formula	space group	system	theory	remark	result	experiment
HfZrO4	P-4m2	neutral O vacancy (next to 2 Zr), 24-atom cell	HSE06@PBE	-	calculated widest band gap in the vicinity of the Fermi level 3.726 eV; calculated HOMO-LUMO gap 2.065 eV	-
TiZr2HfN4	R3m	-	PBE	-	electronic density of states near the Fermi level (within about 0.4 eV) 0.350 states/eV per atom	-
2H-gold	-	Pt_Au center, 1 in 36	PET-MAD-S 1.6 (machine-learned potential)	-	substitutional energy 0.1 eV	-
Mg4SSe3	R3m	(11-20) slab, 8.2 Å film	LDA	-	calculated smallest direct gap 2.836 eV	-
pyrite-type nickel disulphide	Pa-3	-	LDA	-	electronic density of states near the Fermi level (within about 0.4 eV) 0.708 states/eV per atom	-
HfTiO4 (hafnium titanate)	C2/m	neutral V_Hf center, 36-atom cell	PBEsol	doubtful	net μ_spin per cell 2 Bohr magnetons; maximum local spin moment 0.392 Bohr magnetons	-
TaGeSi	Fdd2	-	LDA	-	atomic volume 15 Å³/atom	-
WTaSe4	P-6m2	-	PBE+D3(BJ)	-	electronic density of states near the Fermi level (within about 0.4 eV) 0.363 states/eV per atom	-
SnGeSe2	Pmc2_1	freestanding sheet, 2 layers	rev-vdW-DF2	doubtful	electron affinity 3.5 eV	-
Se (elemental selenium)	C2	-	PBEsol+D3(BJ)	doubtful: it relaxed to a cell whose proportions differ from the given one's by over 8%	atomic volume 22 Å³/atom	Se (P21/c): volume 29.81 Å³/atom (299 K, diffraction)
Rb2SnF6	P-3m1	(10-10) surface, 5.4 Å film	HSE06@PBE	-	calculated smallest direct gap 7.608 eV	-
V2TiHfO8	Pm	-	HSEsol	-	maximum local spin moment 1.052 Bohr magnetons	-
ZnMgO2	P3m1	(11-20) slab, 9.8 Å film	PBEsol	-	ionization potential (IP) 5.8 eV	-
ScYF6	Fm-3m	-	PET-MAD-S 1.6 (machine-learned potential)	-	atomic volume 18 Å³/atom	-
Si2CGe	I-42d	-	PBEsol	-	ΔE_f 0.1 eV/atom	-
V2ZrHfS8	-	freestanding sheet	BLYP	-	work function Φ 5.6 eV	-